Simulation summary

According to CHGNet 0.3.0 (machine-learned potential), BaEuAg2Cu2Ge4 (space group C222, no. 21) (+2% axial strain in the [001] direction) has a cell volume per atom of 21.1 Å³ per atom.
At the MACE-MPA-0 (machine-learned potential) level, In2Si2O7 (space group P21/c, no. 14) shows a cell volume per atom of 12.3 Å³ per atom. Measurements on In2Si2O7 (C2/m) find a volume of 11.89 Å³/atom (300 K, diffraction).
At the r²SCAN level, CsGaTe2 (space group Ama2, no. 40) shows a cell volume per atom of 46.6 Å³ per atom. In experiments on CsGaTe2 (C2/c), the volume is 38.40 Å³/atom (diffraction).
At the r²SCAN+D3(BJ) level, SnPt4S7Se3 (space group P3m1, no. 156) shows a cell volume per atom of 20.1 Å³ per atom.
At the GGA-PBEsol level, Ta5Mn4Ni (space group P4/mmm, no. 123) (P = 4 GPa) shows a cell volume per atom of 13.7 Å³ per atom.
At the MS1 level, rock-salt TaC (space group Fm-3m, no. 225) shows a cell volume per atom of 11.0 Å³ per atom. Experimentally, TaC (Fm-3m) has a volume of 11.04 Å³/atom (diffraction).
At the GGA-PBEsol level, NiPtBi3 (space group P21/m) (at 4 GPa) shows a cell volume per atom of 21.8 Å³ per atom.
At the r²SCAN level, W2CoIr (space group Pmma, no. 51) (biaxial ε_∥ = -0.75%, (010) plane) shows a cell volume per atom of 13.9 Å³ per atom.
According to PET-OMat-S (machine-learned potential), ZrPdSi (space group P63mc, no. 186) has a cell volume per atom of 17.2 Å³ per atom.
At the GGA-PBEsol level, SrAuBi (space group P-6m2, no. 187) shows a cell volume per atom of 29.7 Å³ per atom. In experiments on SrAuBi (P63/mmc), the volume is 28.80 Å³/atom (diffraction).
At the r²SCAN+D3(BJ) level, UO2Cl2 (space group R-3m, no. 166) shows a cell volume per atom of 19.6 Å³ per atom. As measured, UO2Cl2 (Pnma) has a volume of 20.99 Å³/atom (diffraction).
At the GGA-PBEsol level, Mn3B4 (space group Immm, no. 71) (biaxial ε_∥ = -2.4%, (100) plane) shows a cell volume per atom of 7.6 Å³ per atom. As measured, unstrained Mn3B4 (Immm) has a volume of 8.24 Å³/atom (diffraction).
According to vdW-DF3-opt1, Cu4Cd3SnBi4 (space group P-43m, no. 215) has a cell volume per atom of 22.6 Å³ per atom.
According to GGA-PBEsol, CdSnBi2 (space group Pmmn, no. 59) has a cell volume per atom of 28.5 Å³ per atom.
At the MACE-MPA-0 (machine-learned potential) level, TaCo5Al4 (space group P4/mmm, no. 123) shows a cell volume per atom of 12.1 Å³ per atom.
According to HSE, LiIrGe2O6 (space group R3, no. 146) has a cell volume per atom of 9.5 Å³ per atom.